{"compound": "orthorhombic Ag3PS4 (silver thiophosphate)", "space_group": "Pmn21", "method": "DFT-PBEsol", "V/N [A^3/atom]": 21, "observed": "volume 21.32 Å³/atom (diffraction)"}
{"compound": "tetragonal Cd2HgS2Te", "space_group": "I-4m2", "method": "PET-OMat-S (machine-learned potential)", "elastic constant C44 [GPa]": 18.83, "Poisson's ratio (Voigt–Reuss–Hill average)": 0.352, "polycrystalline longitudinal elastic wave velocity v_l [km s⁻¹]": 3.348, "polycrystalline shear wave velocity [km s⁻¹]": 1.599, "Debye temperature from elastic constants [K]": 173.1}
{"compound": "cubic CoV", "space_group": "Pm-3m", "system": "uniaxially strained by +1% along [110]", "method": "DFT-PBEsol", "orbital part of the moment on the most strongly magnetic element [Bohr magnetons]": 0.037, "strain energy [meV atom⁻¹]": 0.599, "uniaxial stress (tension positive) [GPa]": 1.876}
{"compound": "orthorhombic MoSe4Sn", "space_group": "Imm2", "method": "DFT-HSE06", "calculated VBM–CBM gap [eV]": 0.0}